DFT (LDA) gives InGa2Sn (Fm-3m) a volume of 21.7 Å3/atom. MACE-MPA-0 (machine-learned potential) predicts that Ag1 Co3 Mo2 (P$\bar{6}$m2, #187) has a volume of 13.6 Å3/atom. SevenNet-l3i5 (machine-learned potential) predicts that Hf2 Ru1 (P4/mmm, #123) has a volume of 19.0 Å3/atom. r2SCAN+SOC predicts that BaSrRu4P4 (Cmmm) has a volume of 19.3 Å3/atom. HISS+SOC gives Ba3 Mo1 O6 (C2/m, #12) (biaxially strained by +1.5% in the (001) plane) a volume of 16.8 Å3/atom. DFT (r2SCAN) predicts that LaTi2InC (P4/mmm) has a volume of 20.1 Å3/atom. DFT (PBEsol) gives Fe1 V2 (P$\bar{3}$m1, #164) a volume of 11.7 Å3/atom. r2SCAN+D3(BJ) gives Hf4 S5 Te3 (Pm, #6) (uniaxial strain ∥ [100]: +0.8%) a volume of 26.1 Å3/atom. DFT (r2SCAN) predicts that Zn3SeTe2 (P-4m2) has a volume of 26.6 Å3/atom. rev-vdW-DF2 predicts that Ge2 Hf3 Ti1 (Fmm2, #42) has a volume of 18.6 Å3/atom. DFT (LDA) predicts that Cu1 Ir2 Pt1 (P4/mmm, #123) has a volume of 13.4 Å3/atom. DFT (LDA) gives hafnium nitride (HfN) (P6$_{3}$/mmc, #194) a volume of 11.2 Å3/atom. Experimentally, HfN (Fm-3m) has a volume of 11.53 Å³/atom (diffraction). GFN1-xTB (tight binding) gives Al1 In3 N4 (P$\bar{4}$3m, #215) a volume of 16.0 Å3/atom. HISS predicts that anti-CdI2-type dititanium oxide (P$\bar{3}$m1, #164) (uniaxial strain ∥ [1$\bar{1}$00]: +2%) has a volume of 11.9 Å3/atom. DFT (r2SCAN) predicts that NaSnAs (P3m1) has a volume of 27.5 Å3/atom. DFT (r2SCAN) gives Cd3 Te4 Zn1 (R3m, #160) a volume of 33.6 Å3/atom. hybrid DFT (HSE06) gives tantalum diarsenide (TaAs$_{2}$) (P6$_{2}$22, #180) a volume of 16.5 Å3/atom. hybrid DFT (HSE06) gives Bi1 H4 Mo1 Sr4 (Cmmm, #65) a volume of 23.6 Å3/atom. DFT (r2SCAN) predicts that Cs2KAg3C6 (C2/m) has a volume of 28.4 Å3/atom. PET-MAD-S 1.6 (machine-learned potential) predicts that Ag1 La1 Si1 (I4$_{1}$md, #109) has a volume of 23.7 Å3/atom. PET-MAD-S 1.6+D3(BJ) (machine-learned potential) gives F3 K1 Pb1 (Pmmn, #59) a volume of 20.0 Å3/atom. r2SCAN+D3(BJ)-ATM+SOC gives C1 Hf1 Sb1 Ta1 (P$\bar{6}$m2, #187) a volume of 16.3 Å3/atom. r2SCAN+rVV10 predicts that O8 Te2 W1 (P$\bar{3}$m1, #164) (remark: doubtful) has a volume of 12.6 Å3/atom. BEEF-vdW predicts that As2 Bi2 S1 Te5 (R3m, #160) has a volume of 31.9 Å3/atom. DFT (PBEsol) predicts that Pd1 Te1 Y2 (R3m, #160) has a volume of 26.3 Å3/atom. DFT (PBEsol) predicts that Mo1 Ta1 W1 Zr1 (Pm, #6) has a volume of 17.2 Å3/atom. r2SCAN+D3(BJ) predicts that Bi1 In1 O6 Sb1 Y1 (R3, #146) (2 GPa) has a volume of 14.9 Å3/atom. DFT (PBEsol) gives Ba4 Bi1 O10 Y3 (P1, #1) a volume of 20.0 Å3/atom. DFT (PBEsol) predicts that Al1 F9 Sc2 (P$\bar{3}$m1, #164) has a volume of 14.6 Å3/atom. rev-vdW-DF2 gives hafnium oxide (HfO$_{2}$) (P$\bar{3}$m1, #164) a volume of 13.9 Å3/atom. When HfO2 (P21/c) is measured, the volume is 11.53 Å³/atom (diffraction). EAM (force field) gives Mo1 Pd8 (I4/mmm, #139) a volume of 15.1 Å3/atom. PET-OMat-S (machine-learned potential) predicts that BaFe2C2 (I4/mmm) has a volume of 14.2 Å3/atom.